DFT results

[PBEsol] GeSi3 in R3m, at 3 GPa (remark: without LO-TO splitting): maximum zone-center phonon frequency (no LO-TO splitting) = 509 1/cm; vs measured: Si0.75Ge0.25 (diamond-type random alloy, Fd-3m): highest zone-centre phonon = 502 cm⁻¹ (film, 300 K, Raman scattering)
[PBE] tetragonal rutile VO2 (remark: without LO-TO splitting): maximum zone-center phonon frequency (no LO-TO splitting) = 661 1/cm; vs measured: VO2 (low-temperature phase, P21/c): highest zone-centre phonon = 710 cm⁻¹ (infrared-active, E perpendicular to a_m, infrared spectroscopy)
[PET-OMat-S (machine-learned potential)] Mg3PbS4 in Pm-3m (remark: without LO-TO splitting): maximum zone-center phonon frequency (no LO-TO splitting) = 250 1/cm
[LDA] TiCo2Al in P4/mmm, -0.8% uniaxial strain along [001] (remark: without LO-TO splitting): maximum zone-center phonon frequency (no LO-TO splitting) = 420 1/cm
[r²SCAN+SOC] CsKPdBr4 in Pmmm (remark: without LO-TO splitting): maximum zone-center phonon frequency (no LO-TO splitting) = 244 1/cm
[GFN1-xTB (tight binding)] WMoS2Se2 in P-6m2, -0.5% biaxial strain in the (0001) plane (remark: doubtful: it relaxed to a cell whose proportions differ from the given one's by over 8%; without LO-TO splitting): maximum zone-center phonon frequency (no LO-TO splitting) = 400 1/cm
[GFN1-xTB (tight binding)] Al3PAs2 in P3m1 (remark: without LO-TO splitting): maximum zone-center phonon frequency (no LO-TO splitting) = 408 1/cm
[Stillinger-Weber (force field)] HgZnTe2 in P63mc (remark: without LO-TO splitting): maximum zone-center phonon frequency (no LO-TO splitting) = 266 1/cm
[PBEsol] CsHClF in Ima2, -0.5% biaxial strain in the (010) plane (remark: without LO-TO splitting): maximum zone-center phonon frequency (no LO-TO splitting) = 2357 1/cm
[PET-OMAD-S+D3(BJ) (machine-learned potential)] Ge5SiN8 in R-3m (remark: without LO-TO splitting): maximum zone-center phonon frequency (no LO-TO splitting) = 869 1/cm
[SevenNet-l3i5 (machine-learned potential)] CoRuCuAl in I-4m2 (remark: doubtful: it relaxed to a cell whose proportions differ from the given one's by over 8%; without LO-TO splitting): maximum zone-center phonon frequency (no LO-TO splitting) = 293 1/cm
[PBE+D3(BJ)] 1T-NiTe2 in P-3m1, -1.5% biaxial strain in the (10-10) plane (remark: without LO-TO splitting): maximum zone-center phonon frequency (no LO-TO splitting) = 227 1/cm